Within r²SCAN, V₂MnSrK₂O₈ (No. 164) is found to have a cell volume per atom of 14.2 Å³ per atom. AlInPAs (No. 160) was studied in PET-OMat-S (machine-learned potential), where its cell volume per atom equals 24.9 Å³ per atom. Sn3Pt2Se10 (P-3m1) (+1% biaxial strain in the (0001) plane) was studied in rev-vdW-DF2, where its cell volume per atom equals 23.9 Å³ per atom. Within HSE, Fe₂MgSr₃O₉ (No. 156) is found to have a cell volume per atom of 11.3 Å³ per atom. Within r²SCAN, Al₂Ga₅P₃Sb₄ (No. 160) (+2% biaxial strain parallel to (0001)) is found to have a cell volume per atom of 25.9 Å³ per atom. NiV (No. 129) was studied in DFT-LDA, where its cell volume per atom equals 11.3 Å³ per atom. Within PET-OMat-S+D3(BJ) (machine-learned potential), montroydite (HgO) (Pnma) is found to have a cell volume per atom of 16.9 Å³ per atom. When HgO (Pnma) is measured, the volume is 16.07 Å³/atom (diffraction). Within PET-MAD-S 1.6 (machine-learned potential), SnCu₂P₂ (No. 164) is found to have a cell volume per atom of 16.6 Å³ per atom. Ba2PbBi2 (Cmc21) was studied in HSE, where its cell volume per atom equals 41.4 Å³ per atom. Au₃Ta (No. 225) was studied in MACE-MPA-0 (machine-learned potential), where its cell volume per atom equals 17.6 Å³ per atom. Within r²SCAN+SOC, IrLa₂Ba (No. 166) is found to have a cell volume per atom of 41.5 Å³ per atom. Within HSE06+D3, C₅FeO₅ (No. 15) (+1% biaxial strain parallel to (001)) is found to have a cell volume per atom of 16.1 Å³ per atom. Experimentally, unstrained C5FeO5 (C2/c) has a volume of 16.01 Å³/atom (diffraction). Within SevenNet-l3i5 (machine-learned potential), germanium dioxide (GeO₂) (No. 12) is found to have a cell volume per atom of 22.1 Å³ per atom. Experimentally, GeO2 (P42/mnm) has a volume of 9.26 Å³/atom (diffraction). Within DFT-LDA, Pd₆FeSb (No. 123) (+1.5% biaxial strain parallel to (001)) is found to have a cell volume per atom of 14.7 Å³ per atom. Within PET-OMat-S (machine-learned potential), CrTi₄N₄ (No. 87) is found to have a cell volume per atom of 10.3 Å³ per atom. Within r²SCAN, Ge₇SiC₄ (No. 156) is found to have a cell volume per atom of 15.1 Å³ per atom.